HSE06 gives SrCaAuSb in F-43m (+0.75% uniaxial strain along [100]) a density of 6.435 g/cm³, a mean distance to the nearest neighbour of 3.328 Å, a shortest distance from Sb to its first shell of neighbours of 3.332 Å, a longest distance from Sb to its first shell of neighbours of 3.357 Å and a mean transverse strain of -0.209 %.
r2SCAN+rVV10 predicts that VTe2 (vanadium(IV) telluride) in P-6m2 has a density of 6.277 g/cm³, a mean distance to the nearest neighbour of 2.708 Å, a lattice constant a of 3.604 Å, a lattice constant c of 21.59 Å and a mean distance from the V site to its 6 nearest neighbours of 2.708 Å.
PBEsol predicts that GaZr4SiC2 in P-6m2 has a density of 6.240 g/cm³, a mean distance to the nearest neighbour of 2.434 Å, a lattice constant a of 3.295 Å, a lattice constant c of 13.78 Å and a mean distance from the Si site to its 12 nearest neighbours of 3.066 Å.
Experiment gives LaRbO2 (R-3m) a = 3.739, c = 19.64 Å (diffraction). PBEsol predicts that LaRbO2 in R-3m has a density of 5.517 g/cm³, a mean distance to the nearest neighbour of 2.576 Å, a lattice constant a of 3.711 Å, a lattice constant c of 19.41 Å and a mean distance from the Rb site to its 6 nearest neighbours of 2.971 Å.
r²SCAN predicts that AlCoRuZr in F-43m has a density of 7.951 g/cm³, a mean distance to the nearest neighbour of 2.662 Å, a lattice constant a of 6.148 Å and a mean distance from the Ru site to its 8 nearest neighbours of 2.662 Å.
PBEsol gives Ag2ScSi2 in I4/mmm a density of 6.192 g/cm³, a mean distance to the nearest neighbour of 2.513 Å, a lattice constant a of 3.976 Å, a lattice constant c of 10.75 Å and a mean distance from the Sc site to its 16 nearest neighbours of 3.184 Å.
PBEsol gives Li2Cs2SSe in P4mm a density of 4.058 g/cm³, a mean distance to the nearest neighbour of 2.884 Å, a lattice constant a of 4.534 Å, a lattice constant c of 7.777 Å and a mean distance from the Cs site to its 9 nearest neighbours of 3.525 Å.
PBEsol gives Pb4MgSe3S2 in Immm a density of 7.446 g/cm³, a mean distance to the nearest neighbour of 2.887 Å, a lattice constant a of 4.132 Å, a lattice constant b of 5.936 Å, a lattice constant c of 20.99 Å and a mean distance from S to its 6 nearest neighbours of 2.914 Å.
When ZrSi (FeB type, Pnma) is measured, the density is 5.66 g/cm³. r²SCAN gives ZrSi (zirconium monosilicide) in Pm-3m a density of 5.448 g/cm³, a mean distance to the nearest neighbour of 2.869 Å, a lattice constant a of 3.313 Å and a shortest distance from Zr to another atom of 2.869 Å.
r²SCAN gives Zn3BeS4 in I-42m a density of 3.816 g/cm³, a mean distance to the nearest neighbour of 2.204 Å, a lattice constant a of 5.261 Å, a lattice constant c of 10.48 Å and a shortest distance from Zn to another atom of 2.322 Å.
As measured, In2S (phase not stated) has a density of 5.87 g/cm³. PBEsol gives In2S (diindium sulfide) in C2/m a density of 5.823 g/cm³, a mean distance to the nearest neighbour of 2.669 Å, a lattice constant a of 13.00 Å, a lattice constant b of 3.844 Å, a lattice constant c of 6.129 Å and a β of the conventional cell of 103.0 °.
r²SCAN gives K2H2SSe in Pm a density of 2.159 g/cm³, a mean distance to the nearest neighbour of 1.928 Å, a lattice constant a of 4.420 Å, a lattice constant b of 5.048 Å, a lattice constant c of 6.715 Å and a β of the conventional cell of 101.0 °.
PBEsol predicts that Zr2TiAg in P4/mmm has a density of 7.244 g/cm³, a mean distance to the nearest neighbour of 2.980 Å, a lattice constant a of 3.064 Å, a lattice constant c of 8.258 Å and a mean distance from the Ag site to its 12 nearest neighbours of 3.033 Å.
r²SCAN gives TlKH2Br4 in I422 a density of 4.200 g/cm³, a mean distance to the nearest neighbour of 2.138 Å, a lattice constant a of 7.415 Å, a lattice constant c of 8.128 Å and a mean distance from the Br site to its first shell of neighbours of 1.703 Å.
r²SCAN predicts that GaAl3S4Te2 in Cm has a density of 3.432 g/cm³, a lattice constant a of 12.42 Å, a lattice constant b of 7.117 Å, a lattice constant c of 7.120 Å, a β of the conventional cell of 124.8 ° and a mean distance from Ga to its 4 nearest neighbours of 2.394 Å.
r²SCAN gives MgRb2I3Cl in Immm a density of 3.727 g/cm³, a mean distance to the nearest neighbour of 3.029 Å, a lattice constant a of 4.995 Å, a lattice constant b of 5.827 Å, a lattice constant c of 18.72 Å and a mean distance from I to its nearest neighbour of 2.958 Å.
r²SCAN gives CSi5 in P3m1 a density of 2.516 g/cm³, a mean distance to the nearest neighbour of 2.130 Å, a lattice constant a of 3.598 Å, a lattice constant c of 8.976 Å and a mean distance from the C site to its 4 nearest neighbours of 2.092 Å.
r²SCAN predicts that Ir2Ru4NbTa in I4/mmm has a density of 15.11 g/cm³, a mean distance to the nearest neighbour of 2.742 Å, a lattice constant a of 5.485 Å, a lattice constant c of 7.765 Å and a mean distance from the Ir site to its 12 nearest neighbours of 2.743 Å.
r²SCAN gives ordered Zr0.5Ti1.5Ta in P4/mmm a density of 8.931 g/cm³, a mean distance to the nearest neighbour of 2.845 Å, a lattice constant a of 3.445 Å, a lattice constant c of 9.350 Å and a mean distance from the Ti site to its first shell of neighbours of 3.055 Å.
r²SCAN predicts that MgLiKTe2 in P3m1 has a density of 3.424 g/cm³, a mean distance to the nearest neighbour of 2.918 Å, a lattice constant a of 4.668 Å, a lattice constant c of 8.368 Å and a mean distance from the Mg site to its 4 nearest neighbours of 2.835 Å.
PBEsol predicts that ordered Sn0.5Ge0.5Te in Pm has a density of 6.389 g/cm³, a mean distance to the nearest neighbour of 2.900 Å, a mean distance from Ge to its 6 nearest neighbours of 3.083 Å and a mean distance from Sn to its 6 nearest neighbours of 3.077 Å.
r²SCAN gives In3Pd2 in P-3m1 (uniaxial strain ε = +2.4% along [0001]) a density of 9.184 g/cm³, a mean distance to the nearest neighbour of 2.772 Å, a longest distance from In to its first shell of neighbours of 3.303 Å and a mean transverse strain of -0.727 %.
r²SCAN gives TaCrBa2SO5 in I4mm (remark: not the ground state) a density of 6.972 g/cm³, a mean distance to the nearest neighbour of 2.197 Å, a lattice constant a of 5.756 Å, a lattice constant c of 8.908 Å and a mean distance from the Ta site to its 5 nearest neighbours of 1.993 Å.
PBEsol predicts that ordered Na2Se0.5S0.5 in P4/mmm has a density of 2.317 g/cm³, a mean distance to the nearest neighbour of 2.851 Å, a mean distance from S to its 8 nearest neighbours of 2.842 Å and a mean distance from Se to its 8 nearest neighbours of 2.897 Å.